Calculated properties

[HSE06] orthorhombic Ru4SiGe [#31]: calculated bandgap energy = 0.00 eV
[HSE06] rorisite (CaFCl) [#129], +1.2% biaxial strain in the (001) plane: calculated minimum direct energy gap = 7.285 eV
[rVV10] triclinic C22H24Se4 [#2] (remark: doubtful: the cell isn't fully relaxed; without LO-TO splitting): highest phonon wavenumber at q = 0 (without LO–TO splitting) = 3117 cm-1
[PBEsol] orthorhombic CePt [#63]: cell parameter a = 3.789 angstrom, b-axis length = 10.91 angstrom, lattice constant c = 4.342 angstrom, crystallographic density D_x = 12.40 g cm⁻³, average nearest-neighbor distance ⟨d_NN⟩ = 2.919 angstrom, minimum pair distance r_min around Pt sites = 2.919 angstrom [expt.: a = 3.884, b = 10.845, c = 4.516 Å (diffraction, on the paper's own axes)]
[PET-MAD-S 1.6 (machine-learned potential)] La3Au3AsP2H3 [R3]: mean atomic volume = 18.1 Å3/atom
[rSCAN] monoclinic Ga2Al6P6BiSb [#8], at 1 GPa: calculated bandgap energy = 0.00 eV
[r2SCAN] tetragonal Cs3TaSe4 [#121]: calculated minimum direct energy gap = 2.602 eV
[DD-PBE0] trigonal TePCl [#156]: calculated minimum direct energy gap = 1.416 eV
[r²SCAN+SOC] tetragonal Cu8Al [#139]: formation enthalpy = -0.09 eV/atom
[rVV10] C10H8Br2F2N2Pd [P-1], at 1 GPa: mean atomic volume = 11.2 Å3/atom
[LDA] hexagonal Cs2NaP [#194] (remark: doubtful: it relaxed to a cell whose proportions differ from the given one's by over 8%): Debye temperature (elastic) = 158.7 K
[r²SCAN+rVV10] monoclinic PdSnSe4 [#12], started as P-1: crystallographic density D_x = 6.416 g cm⁻³, average nearest-neighbor distance ⟨d_NN⟩ = 2.555 angstrom, cell parameter a = 11.62 angstrom, b-axis length = 3.784 angstrom, lattice constant c = 6.480 angstrom, angle between the a and c axes of the conventional cell = 100.7 degrees
[PET-MAD-S 1.6 (machine-learned potential)] hexagonal Cd3PdGa3Sn2 [#189] (remark: without LO-TO splitting): highest phonon wavenumber at q = 0 (without LO–TO splitting) = 169 cm-1
[r2SCAN] tetragonal La2Pd4Ga3Si [#115]: formation enthalpy = -0.88 eV/atom
[r²SCAN+rVV10] monoclinic PbSnSe2 [#11], on the lattice of PbSnS2: calculated minimum direct energy gap = 0.355 eV
[LDA] orthorhombic MgHg2Zn2Se5 [#20] (remark: doubtful: it includes the strain energy of another functional's geometry): formation enthalpy = -0.57 eV/atom
[MGGAC] HfS2Br2 [C2/m], +4.5% biaxial strain in the (001) plane: calculated bandgap energy = 2.03 eV
[optB88-vdW] NaCl-type neptunium bismuthide (remark: doubtful: the cell is unstable against strain in DFT): polycrystalline longitudinal elastic wave velocity v_l = 2.967 km/s, transverse sound velocity v_t of the polycrystalline aggregate = 1.714 km/s, Debye temperature (elastic) = 177.3 K
[r2SCAN] orthorhombic SrNi3O4 [#65], on the lattice of SrCu3O4: average nearest-neighbor distance ⟨d_NN⟩ = 1.981 angstrom, avg. NN distance at the Ni site (4 neighbors) = 1.906 angstrom
[PBEsol] hexagonal scandium phosphide [#194]: formation enthalpy = -1.42 eV/atom [expt.: ScP (Fm-3m): formation enthalpy = -343 kJ/mol (298 K, Knudsen effusion at 1767-2209 K)]
[r2SCAN] orthorhombic C13H16Ru [#19]: effective mass of electrons = 3.76 m_0
[PBEsol] monoclinic Mg8TiSi3O16 [#6]: onset energy of strong light absorption (abs. coeff. 10/μm) = 5.146 eV, 589 nm reflectivity = 8.546 %, refractive index at 589 nm = 1.826, imaginary part of the refractive index at 589 nm = 0.000, refractive index at 193 nm = 2.242, imaginary part of the refractive index at 193 nm = 0.545
[BEEF-vdW] cubic TiGa12 [#204]: density of states within about 0.4 eV of the Fermi energy = 0.500 states/eV per atom
[LAK] trigonal PbMoF6 [#149], +3% uniaxial strain along [0001]: magnetic moment per atom = 0.25 μB per atom